According to PET-MAD-S 1.6 (machine-learned potential), Sc2Zr2Al3 (P6/mmm) has an elastic constant C44 of 51.54 GPa.

At the r2SCAN+D3(BJ) level, trigonal Ga1 In1 Sb2 (P3m1) shows an elastic constant C44 of 21.41 GPa, a Poisson's ratio (Hill average) of 0.275, a Vickers hardness (empirical estimate) of 3.900 GPa, a longitudinal speed of sound in a polycrystal of 3.841 km/s, a transverse speed of sound in a polycrystal of 2.141 km/s and an elastic Debye temperature of 224.7 K.

At the DFT-LDA level, trigonal S1 Se1 Zr1 (P-3m1) shows an elastic constant C44 of 13.60 GPa and a Poisson's ratio (Hill average) of 0.217.

According to revPBE, palladium has an elastic constant C44 of 61.64 GPa, a Poisson's ratio (Hill average) of 0.386, a longitudinal speed of sound in a polycrystal of 4.233 km/s, a transverse speed of sound in a polycrystal of 1.821 km/s and an elastic Debye temperature of 245.5 K. Experiment gives it a C44 of 71.2 GPa (0 K, low-temperature limit), a Poisson's ratio of 0.39 (296 K, annealed), a longitudinal speed of sound of 4540 m/s (fcc, 293 K), a transverse speed of sound of 1900 m/s (fcc) and a Debye temperature of 274 K (bulk value).

According to PET-MAD-S 1.6 (machine-learned potential), tetragonal Ag4 Cd1 La2 Mg1 (P4/mmm) has an elastic constant C44 of 2.23 GPa, a Poisson's ratio (Hill average) of 0.469, a longitudinal speed of sound in a polycrystal of 2.910 km/s, a transverse speed of sound in a polycrystal of 0.702 km/s and an elastic Debye temperature of 83.56 K.

At the rigid-ion Morse (force field) level, rhombohedral Mg3 O7 Zn4 (R3m) (29% unlike-species pairs, R3m ordering) shows an elastic constant C44 of 29.71 GPa, a Poisson's ratio (Hill average) of 0.385, a longitudinal speed of sound in a polycrystal of 6.404 km/s, a transverse speed of sound in a polycrystal of 2.770 km/s and an elastic Debye temperature of 408.6 K.

At the GFN1-xTB (tight binding) level, hexagonal As1 B6 N5 (P-6m2) (remark: doubtful: it relaxed to a cell whose proportions differ from the given one's by over 8%) shows an elastic constant C44 of 4.99 GPa and a Poisson's ratio (Hill average) of 0.358.

According to PET-OMAD-S (machine-learned potential), hexagonal La1 Ru3 Sb1 Si1 (P-6m2) has an elastic constant C44 of 83.44 GPa.

At the DFT (PBEsol) level, titanium(III) nitride shows an elastic constant C44 of 171.7 GPa, a Poisson's ratio (Hill average) of 0.227, a longitudinal speed of sound in a polycrystal of 10.16 km/s, a transverse speed of sound in a polycrystal of 6.039 km/s and an elastic Debye temperature of 946.9 K. Experimentally, TiN (Fm-3m) has a C44 of 163 GPa (cubic), a Poisson's ratio of 0.22, a longitudinal speed of sound of 9.4 km/s (Brillouin scattering), a transverse speed of sound of 5.72 km/s (Brillouin scattering) and a Debye temperature of 636 K (B1, calorimetric, computed per mole of metal atoms, not per mole of all atoms, low-temperature specific heat).

At the DFT (PBE) level, Rb6BiAs (P4/mmm) (remark: doubtful) shows an elastic constant C44 of 8.73 GPa, a Poisson's ratio (Hill average) of 0.293, a longitudinal speed of sound in a polycrystal of 2.059 km/s, a transverse speed of sound in a polycrystal of 1.114 km/s and an elastic Debye temperature of 104.9 K.

According to r2SCAN meta-GGA, tetragonal niobium monoarsenide (I4_1md) has an elastic constant C44 of 88.79 GPa, a Poisson's ratio (Hill average) of 0.269, a longitudinal speed of sound in a polycrystal of 6.117 km/s, a transverse speed of sound in a polycrystal of 3.440 km/s and an elastic Debye temperature of 438.2 K. In the lab, NbAs (I41md) shows a Debye temperature of 450 K (Weyl semimetal phase, single crystal, calorimetric, thermal relaxation calorimetry).

According to MACE-MPA-0 (machine-learned potential), trigonal Al2 As5 Ga4 N1 (P3m1) has an elastic constant C44 of 27.15 GPa, a Poisson's ratio (Hill average) of 0.335, a Vickers hardness (empirical estimate) of 4.136 GPa, a longitudinal speed of sound in a polycrystal of 4.887 km/s, a transverse speed of sound in a polycrystal of 2.434 km/s and an elastic Debye temperature of 292.0 K.

At the PET-OMAD-S (machine-learned potential) level, PbSn4S5 (I4/mmm) shows an elastic constant C44 of 11.22 GPa, a Poisson's ratio (Hill average) of 0.315, a longitudinal speed of sound in a polycrystal of 4.001 km/s, a transverse speed of sound in a polycrystal of 2.079 km/s and an elastic Debye temperature of 240.0 K.

At the PET-OMAD-S+D3(BJ) (machine-learned potential) level, hexagonal Ga1 In1 S2 (P-6m2) (in the unit cell of InGaSe2) shows an elastic constant C44 of 7.49 GPa and a Poisson's ratio (Hill average) of 0.142.

According to GFN1-xTB (tight binding), rhombohedral Al3 As4 Ga2 P1 (R3m) has an elastic constant C44 of 26.77 GPa.

According to rigid-ion Morse (force field), rhombohedral Mg1 O4 Sc2 (R3m) has an elastic constant C44 of 64.96 GPa, a Poisson's ratio (Hill average) of 0.355, a longitudinal speed of sound in a polycrystal of 8.278 km/s, a transverse speed of sound in a polycrystal of 3.930 km/s and an elastic Debye temperature of 566.7 K.

At the DFT (PBEsol) level, trigonal S2 Se1 Sn3 (P-3m1) shows an elastic constant C44 of 51.08 GPa, a Poisson's ratio (Hill average) of 0.276, a longitudinal speed of sound in a polycrystal of 4.206 km/s, a transverse speed of sound in a polycrystal of 2.341 km/s and an elastic Debye temperature of 267.1 K.

According to DFT (PBEsol), cubic elemental sodium (Im-3m) has an elastic constant C44 of 6.37 GPa and a Poisson's ratio (Hill average) of 0.345. Measurements on it find a C44 of 4.3 GPa (single crystal, 298 K) and a Poisson's ratio of 0.34 (bcc, 298 K, annealed).

At the PET-OMat-S (machine-learned potential) level, trigonal C1 Cr3 N3 Ta1 (P3m1) shows an elastic constant C44 of 189.2 GPa, a Poisson's ratio (Hill average) of 0.229, a longitudinal speed of sound in a polycrystal of 7.627 km/s, a transverse speed of sound in a polycrystal of 4.520 km/s and an elastic Debye temperature of 714.9 K.

According to PET-OMAD-S (machine-learned potential), tetragonal Cd1 Mg1 Na4 (I422) has an elastic constant C44 of 6.77 GPa.

According to DFT-LDA, trigonal Cd2 Se1 Te1 (P3m1) has an elastic constant C44 of 12.79 GPa, a Poisson's ratio (Hill average) of 0.364, a longitudinal speed of sound in a polycrystal of 3.460 km/s, a transverse speed of sound in a polycrystal of 1.599 km/s and an elastic Debye temperature of 173.2 K.

According to MACE-MPA-0 (machine-learned potential), tetragonal Hf1 N2 O1 Ti2 (I4mm) has an elastic constant C44 of 76.26 GPa, a Poisson's ratio (Hill average) of 0.324, a longitudinal speed of sound in a polycrystal of 6.829 km/s, a transverse speed of sound in a polycrystal of 3.486 km/s and an elastic Debye temperature of 528.5 K.

At the PET-OMat-S (machine-learned potential) level, TaTiO4 (P-421m) shows an elastic constant C44 of 93.11 GPa and a Poisson's ratio (Hill average) of 0.308.

At the DFT (PBEsol) level, B2 nickel monoaluminide (Pm-3m) shows an elastic constant C44 of 127.9 GPa. In experiments on NiAl (Pm-3m), the C44 is 113 GPa (β2 (CsCl type), single crystal, 298 K).